Simulation summary

r2SCAN meta-GGA gives a F substitutional on O (F(O)) in Cs2MoOBr5 [I4mm, No. 107] (substitution level 1/4) a substitution energy of -0.55 eV.

BEEF-vdW gives the (100) face of praseodymium ruthenium phosphide (PrRu2P2) [I4/mmm, No. 139] (t_film = 8.1 Å) (remark: doubtful) a density of states within about 0.2 eV of the Fermi level of 1.724 states/eV per atom.

r2SCAN meta-GGA predicts that a Pt substitutional on Pd (Pt(Pd)) (next to 8 Mg, 1 Ni and 5 Pd) in Mg-Pd-Ni compound Mg5Pd4Ni [P4/mmm, No. 123] (substitution level 1/16) has a density of states within about 0.4 eV of the Fermi level of 0.329 states/eV per atom.

HSE06 hybrid DFT predicts that the (100) face of iron cobalt silicide (Fe8Co2Si) [C2/m, No. 12] (t_film = 6.9 Å) has a net moment of 2.46 μB per atom.

r2SCAN meta-GGA predicts that strontium lead titanium oxide (SrPb3Ti2O8) [Amm2, No. 38] (remark: doubtful) has a mean electron mass of 0.70 electron masses.

PET-MAD-S 1.6 (machine-learned potential) gives the Ta-Mo compound TaMo [C2/m, No. 12] a volume of 16.8 Å³ per atom.

r2SCAN meta-GGA gives the (10-10) face of Y-Pt-Sn compound YPt2Sn [P6_3/mmc, No. 194] (t_film = 7.8 Å) a density of states within about 0.2 eV of the Fermi level of 0.672 states/eV per atom.

vdW-DF2 predicts that the (110) face of vanadium tantalum niobium carbide (VTaNbC3) [I4mm, No. 107] (t_film = 6.5 Å) (remark: doubtful: it includes the strain energy of another functional's geometry) has a surface energy of 1.13 J/m².

HSE06 hybrid DFT gives an As substitutional on Si (As(Si)) (site 3 of 3) in lanthanum manganese iridium silicide (La2MnIr3Si4) [C222, No. 21] (substitution level 1/12) (remark: doubtful) a substitution energy of -0.42 eV.

r2SCAN meta-GGA gives a Ge substitutional on O (Ge(O)) (site 3 of 3) in barium niobium oxide (BaNb2O6) [Pbam, No. 55] (x_Ge = 8.33%) (remark: doubtful) a net spin moment of the cell of 0.133 μB and a largest spin moment on one atom of 0.038 μB.

HISS gives the β-TeO3 (10-10) surface (t_film = 4.3 Å) (remark: doubtful: the cells may differ in a second way, such as a distortion that only some of them made, so their differences needn't come from the stated change) an ionization potential of 11.08 eV.

r2SCAN meta-GGA predicts that the Ti-Cu compound Ti3Cu4 [I4/mmm, No. 139] has a density of states within about 0.4 eV of the Fermi level of 0.476 states/eV per atom, a spin polarisation near the Fermi level of 3.66 % and a largest spin moment on one atom of 0.412 μB. In the lab, it shows an ordered moment of 0.17 μB (single crystal, for Ti, 5 K, single-crystal neutron diffraction).

r2SCAN meta-GGA gives the V-Pd-Ni compound VPdNi4 [F-43m, No. 216] a volume of 11.6 Å³ per atom.

DFT (PBEsol) gives a Nb substitutional on Mo (Nb(Mo)) (site 2 of 2) in α-NiMoO4 [C2/m, No. 12] (x_Nb = 25%) a net spin moment of the cell of 7 μB and a largest spin moment on one atom of 1.514 μB.

HSE06 hybrid DFT gives the (100) face of Mg-Pt-Cu compound Mg4PtCu [I422, No. 97] (t_film = 12.8 Å) a calculated band gap of 0.00 eV.

r2SCAN meta-GGA gives the (100) face of magnesium zinc nitride (Mg2ZnN2) [C2/m, No. 12] (t_film = 9.3 Å) an ionization potential of 4.74 eV.

DFT (PBEsol) predicts that a neutral Mo-on-Ta antisite defect (Mo(Ta)) (site 3 of 4) in tantalum niobium molybdenum carbide (Ta4NbMo2C7) [Cm, No. 8] (relative to the pure elements, supercell of 42 atoms) has a defect formation energy of 1.48 eV.

r2SCAN meta-GGA predicts that the (110) face of La-Ta-Fe compound LaTa2Fe3 [P4/mmm, No. 123] (t_film = 4.3 Å) has a net moment of 0.56 μB per atom.

HISS predicts that a Zn substitutional on Fe (Zn(Fe)) in CuAl2-type FeGe2 (substitution level 1/8) (remark: doubtful: the cell isn't fully relaxed) has a density of states within about 0.4 eV of the Fermi level of 0.284 states/eV per atom, a spin polarisation near the Fermi level of 8.85 %, a net spin moment of the cell of 17.13 μB and a largest spin moment on one atom of 3.137 μB.

r2SCAN meta-GGA predicts that an As substitutional on Sb (As(Sb)) in CdSb2O6 [P-31m, No. 162] (substitution level 1/6) has a lattice constant a of 5.196 Å, a lattice constant c of 4.849 Å, a mean distance from the doped site to its 6 nearest neighbours of 1.854 Å and a change in volume per atom of -2.265 %.

PET-MAD-S 1.6+D3(BJ) (machine-learned potential) predicts that Al3In3Ga2P2As6 [Cm] has a bulk modulus of 67 GPa.

r2SCAN+D3(BJ) predicts that a free-standing 2D crystal of tantalum tungsten tin sulfide (TaW2SnS8) [Cm, No. 8] (1 layer thick) has a mean distance to the nearest neighbour of 2.442 Å, a height between the outermost atoms of 3.130 Å, a lattice constant a of 3.299 Å and a lattice constant b of 11.64 Å.

DFT (PBEsol) predicts that the In-Fe-Ru-Ga compound In2FeRuGa2 [Amm2, No. 38] (remark: doubtful: the cell and its end members may not have kept one structure) has an energy of mixing from InRuGa and InFeGa in the Cmcm structure of 34.30 meV/atom.

HSE06 hybrid DFT predicts that ordered Ta0.4Nb0.6 [Fmmm, No. 69] has a density of states within about 0.4 eV of the Fermi level of 1.164 states/eV per atom.